DFT results

[LDA] ordered Ge₀.₅Sn₀.₅O [P4mm]: calculated Eg = 0.42 eV
[PBE] InGaTe2 [I222], +2% uniaxial strain along [100]: total energy per atom referenced to zero strain = 1.725 meV per atom, applied uniaxial stress (σ > 0 for tension) = 0.962 GPa
[PBE] monoclinic zirconium oxide [P2₁/c], +2.25% biaxial strain in the (001) plane: total energy per atom referenced to zero strain = 12.93 meV per atom, direction-averaged in-plane stress σip (positive for tension) = 7.678 GPa
[LDA] MnCo₃ [P6₃/mmc] (remark: doubtful: it includes the strain energy of another functional's geometry): E_f = -0.02 eV atom⁻¹
[LDA] B2 CoFe: volume = 10.6 Å3/atom [experiment: volume 11.66 Å³/atom (diffraction)]
[PET-OMat-S (machine-learned potential)] GeBi₂Se₂Te₂ [I4̄m2]: lowest optical-branch frequency at the BZ center (negative for an imaginary mode) = -121.0 cm^-1
[PBE0@PBE] HfGeZr2S8 [P-42m]: calculated direct gap Eg,dir = 2.642 eV
[PBE] SiO2 [Pna21], -0.75% uniaxial strain along [001]: lattice parameter a = 5.136 Å, unit cell dimension b = 7.107 Å, cell length c = 5.045 Å, volumetric mass density = 2.167 g/cc, nearest-neighbor distance averaged over all atoms = 1.626 Å, shortest bond length from Si to its first coordination sphere = 1.626 Å [experiment: unstrained SiO2 (amorphous): density 2.27 g/cm³ (300 K)]